First-principles data

When CdTiO3 (R-3) is measured, the highest zone-centre phonon is 694 cm⁻¹ (powder, Raman spectroscopy). DFT (PBEsol) predicts that CdTiO3 (R3c) (remark: without LO-TO splitting) has a maximum zone-center phonon frequency (no LO-TO splitting) of 772 cm^-1.
DFT (PBE) predicts that YbMg2Bi2 (P-3m1) (-2.4% biaxial strain in the (0001) plane) has a strain perpendicular to the (0001) plane of 1.613 %.
optB88-vdW predicts that Ta2HfC3 (C2/m, No. 12) has a density of states N(E) averaged over approximately EF ± 0.4 eV of 0.269 states/eV per atom.
PET-OMAD-S (machine-learned potential) predicts that MoHfLi2O6 (C2, No. 5) (-1.6% biaxial strain in the (010) plane) has a strain energy Es of 2.424 meV/atom and a mean biaxial stress (tension positive) of -2.130 GPa.
HSE06 hybrid DFT predicts that NiCaSi2O6 (C2/c, No. 15) (+2% uniaxial strain along [001]) has a net spin moment of 0.20 μB per atom.
DFT (PBEsol) gives Ru2LuSi2 (I4/mmm, No. 139) a theoretical bandgap of 0.00 eV.
PBE+U gives RuVCa3O7 (I4mm, No. 107) a length of lattice vector a of 3.871 Å and a lattice parameter c of 19.54 Å.
PET-OMAD-S (machine-learned potential) predicts that InAgCs4H8 (Cmmm, No. 65) has a volume per atom of 24.4 A^3/atom.
r2SCAN meta-GGA predicts that Bi2AlGa (P-4m2, No. 115) (+2% uniaxial strain along [001]) has a theoretical bandgap of 0.00 eV.
In experiments on MoP (P-6m2), the density is 7.34 g/cm³. DFT (PBEsol) predicts that MoP (P63/mmc, No. 194) has a length of lattice vector a of 3.206 Å, a lattice parameter c of 12.73 Å, a D_calc of 7.442 g/cm^3 and a mean nearest-neighbour distance of 2.437 Å.
MACE-MPA-0 (machine-learned potential) gives Ga2AlNP2 (P3m1) a C44 of 35.71 GPa.
PET-OMAD-S (machine-learned potential) gives Ga2InN3 (Imm2, No. 44) a volume per atom of 12.6 A^3/atom.
DFT-LDA gives GeC (P3m1, No. 156) (-4.5% biaxial strain in the (0001) plane) a theoretical direct gap Eg,dir of 3.563 eV.
B3LYP predicts that In2Sc5N7 (C2/m, No. 12) (+1.6% biaxial strain in the (010) plane) has a theoretical direct gap Eg,dir of 2.387 eV.
HSE06 hybrid DFT predicts that Sc2Ge2Se5 (P-3m1, No. 164) has a theoretical direct gap Eg,dir of 1.190 eV.
HSE06@PBE predicts that a 2D slab of WS2 has a theoretical direct gap Eg,dir of 2.482 eV.
DFT (PBEsol) predicts that AlLaO3 (I4/mcm, No. 140) (remark: without LO-TO splitting) has a maximum zone-center phonon frequency (no LO-TO splitting) of 756 cm^-1.
DFT (PBEsol) predicts that Pb2AsTaO6 (Amm2, No. 38) has a D_calc of 8.744 g/cm^3, a mean nearest-neighbour distance of 1.961 Å, a length of lattice vector a of 8.151 Å, a length of lattice vector b of 5.773 Å, a lattice parameter c of 6.185 Å and an average distance from the As site to its 6 nearest neighbors of 2.157 Å.
r2SCAN meta-GGA gives GaScN2 (P3m1) a volume per atom of 13.0 A^3/atom.
When unstrained Al2O3 (phase not stated) is measured, the electronic permittivity is 3.05. When unstrained Al2O3 (sapphire, R-3c) is measured, the refractive index is 1.768 (single crystal, at 587.6 nm) and the size of the birefringence is 0.0081 (single crystal, at 600 nm). PBE+D3(BJ) gives Al2O3 (R-3, No. 148) (-1% uniaxial strain along [0001]) a lowest optical phonon frequency at Γ (imaginary shown as negative) of 274.3 cm^-1, a ⟨ε∞⟩ of 3.154, a direction-averaged n(0) of 1.776 and a refractive index difference ne − no of -0.048.
PBE+U gives TiSnPb2O6 (P4/mmm, No. 123) a theoretical direct gap Eg,dir of 2.197 eV.
DFT (PBE) gives Cd8Co4Hf (I4/mmm, No. 139) a volume per atom of 18.0 A^3/atom.
PET-OMat-S (machine-learned potential) predicts that CaF2-type NiSi2 has a bulk elastic modulus of 141 GPa.
When Ca3GeO (Pm-3m) is measured, the volume is 21.14 Å³/atom (diffraction). r2SCAN meta-GGA gives cubic antiperovskite Ca3GeO (Pm-3m, No. 221) a volume per atom of 21.0 A^3/atom.